Computed values

CoHf2NiSi4 (Pm, no. 6) | HSE | DOS near EF (about ±0.2 eV): 0.273 states/eV per atom
BaRhSO6 (P312) | r²SCAN (remark: doubtful: the average over energy may be far from the value at the Fermi level itself, and can even change the other way) | DOS near EF (about ±0.2 eV): 0.391 states/eV per atom
Re3Ir (Pm-3m), +2% biaxial strain in the (001) plane, other dimensions held | r²SCAN | DOS near EF (about ±0.2 eV): 0.750 states/eV per atom | Fermi velocity averaged over the Fermi surface: 5.468 10⁵ m/s | elastic strain energy: 30.11 meV atom⁻¹ | mean biaxial stress (tension positive): 15.87 GPa
AgMoPt (Cmmm, no. 65) | BEEF-vdW | DOS near EF (about ±0.2 eV): 0.818 states/eV per atom
Pd4Pt3 (R3, no. 146) | r2SCAN+rVV10 | DOS near EF (about ±0.2 eV): 1.803 states/eV per atom
W3VCrN5 (R3m), at 1.5 GPa | HSE (remark: not the ground state) | DOS near EF (about ±0.2 eV): 0.260 states/eV per atom | spin polarisation near the Fermi level: 9.07 % | maximum site-projected spin moment: 2.580 μ_B
NpPt (Cmcm, no. 63), +3% biaxial strain in the (001) plane, other dimensions held | LDA | DOS near EF (about ±0.2 eV): 4.343 states/eV per atom | Fermi velocity averaged over the Fermi surface: 0.901 10⁵ m/s | spin polarisation near the Fermi level: 85.48 % | maximum site-projected spin moment: 3.458 μ_B
Co2Cu7 (P-31m, no. 162), on the lattice of Co2Pt7 | GGA-PBEsol | DOS near EF (about ±0.2 eV): 0.680 states/eV per atom | spin polarisation near the Fermi level: -48.41 % | maximum site-projected spin moment: 1.789 μ_B | orbital contribution to the magnetic moment of the most magnetic element: 0.139 μ_B
Fe7Ni (Pmmm, no. 47), -1.5% biaxial strain in the (001) plane | HSE | DOS near EF (about ±0.2 eV): 0.373 states/eV per atom | spin polarisation near the Fermi level: -39.84 % | maximum site-projected spin moment: 3.237 μ_B | elastic strain energy: 1.654 meV atom⁻¹ | mean biaxial stress (tension positive): -1.213 GPa
CFe2LaSi2Y (Cm, no. 8), -1.2% uniaxial strain along [010] | r²SCAN | DOS near EF (about ±0.2 eV): 0.413 states/eV per atom | elastic strain energy: 1.484 meV atom⁻¹ | applied uniaxial stress (σ > 0 for tension): -2.309 GPa
BaLa2Se3 (P-3m1, no. 164) | HSE | DOS near EF (about ±0.2 eV): 0.344 states/eV per atom
Hf2NbSe6 (C2/m, no. 12) | r2SCAN+D3(BJ) | DOS near EF (about ±0.2 eV): 0.355 states/eV per atom
Se2Zr (R3m, no. 160), on the lattice of MoSe2 | r²SCAN | DOS near EF (about ±0.2 eV): 0.276 states/eV per atom | Fermi velocity averaged over the Fermi surface: 2.669 10⁵ m/s
CeScSi (I4/mmm, no. 139) | LDA | DOS near EF (about ±0.2 eV): 3.067 states/eV per atom | spin polarisation near the Fermi level: 41.72 % | maximum site-projected spin moment: 0.530 μ_B; vs observed: CeScSi (P-1): ordered moment 1.51 μB (for Ce, 1.5 K, neutron powder diffraction)
V3Mo4 (I4/mmm), +1.5% biaxial strain in the (110) plane, other dimensions held | r²SCAN | DOS near EF (about ±0.2 eV): 0.625 states/eV per atom | elastic strain energy: 10.42 meV atom⁻¹ | mean biaxial stress (tension positive): 7.462 GPa
Se4V5 (I4/m, no. 87) | vdW-DF3-opt2 | DOS near EF (about ±0.2 eV): 0.767 states/eV per atom
RhV (Cmmm, no. 65), -1% biaxial strain in the (001) plane | MGGAC | DOS near EF (about ±0.2 eV): 0.523 states/eV per atom | Fermi velocity averaged over the Fermi surface: 3.394 10⁵ m/s
Al3Sc2Ti2W (I-4m2, no. 119) | GGA-PBEsol | DOS near EF (about ±0.2 eV): 0.596 states/eV per atom
As3Ga4N (Pmm2, no. 25) | BEEF-vdW | DOS near EF (about ±0.2 eV): 0.032 states/eV per atom
BaZnInGa2 (Imm2) | r²SCAN | DOS near EF (about ±0.2 eV): 0.347 states/eV per atom | Hill-averaged shear modulus GH: 30.09 GPa | Young's modulus (Voigt–Reuss–Hill average): 75.13 GPa | ν_VRH: 0.248 | polycrystalline longitudinal sound velocity: 3.755 km/s | speed of sound (shear waves, polycrystal): 2.172 km/s
C2N2NbTi3 (R-3m, no. 166) | r²SCAN | DOS near EF (about ±0.2 eV): 0.362 states/eV per atom
B3InP4 (P-4m2, no. 115) | GGA-PBEsol | DOS near EF (about ±0.2 eV): 0.099 states/eV per atom
Ag2Au2Ga (C2/c, no. 15) | r²SCAN | DOS near EF (about ±0.2 eV): 0.303 states/eV per atom
InB4P3As2 (R3m) | vdW-DF2 | DOS near EF (about ±0.2 eV): 0.200 states/eV per atom
Au4Ti (I4/m, no. 87), +2% biaxial strain in the (001) plane | HSE (remark: doubtful: the average over energy may be far from the value at the Fermi level itself, and can even change the other way) | DOS near EF (about ±0.2 eV): 0.254 states/eV per atom
CSV2 (P63/mmc, no. 194) | HSE12s | DOS near EF (about ±0.2 eV): 0.126 states/eV per atom | Hill-averaged shear modulus GH: 76.66 GPa | Young's modulus (Voigt–Reuss–Hill average): 206.0 GPa | elastic stiffness constant C11: 303.6 GPa | elastic stiffness constant C12: 240.1 GPa | elastic stiffness constant C13: 124.4 GPa
Mo2Ta2W3 (R-3m, no. 166), -1% biaxial strain in the (0001) plane | GGA-PBEsol | DOS near EF (about ±0.2 eV): 0.409 states/eV per atom | elastic strain energy: 4.202 meV atom⁻¹ | mean biaxial stress (tension positive): -4.106 GPa
EuCuAs (P-62m) | GGA-PBEsol | DOS near EF (about ±0.2 eV): 1.470 states/eV per atom | spin polarisation near the Fermi level: 94.78 % | maximum site-projected spin moment: 6.534 μ_B | energy difference ΔE with respect to the I41md phase: 92.36 meV atom⁻¹; vs observed: EuCuAs (P63/mmc): ordered moment 6.95 μB (for Eu, at 1.5 K, by neutron diffraction, on a powder)
GaLaMg (P63/mmc, no. 194) | GGA-PBEsol | DOS near EF (about ±0.2 eV): 0.878 states/eV per atom
hexagonal MoP, -2% biaxial strain in the (11-20) plane | MS1 | DOS near EF (about ±0.2 eV): 0.381 states/eV per atom | Fermi velocity averaged over the Fermi surface: 6.308 10⁵ m/s | elastic strain energy: 17.88 meV atom⁻¹ | mean biaxial stress (tension positive): -9.886 GPa
GaZr (Cmcm, no. 63), on the lattice of ZrSi | HSE | DOS near EF (about ±0.2 eV): 0.429 states/eV per atom | Fermi velocity averaged over the Fermi surface: 5.610 10⁵ m/s
Ni4Ru5 (I4/mmm, no. 139) | OFR2 | DOS near EF (about ±0.2 eV): 1.160 states/eV per atom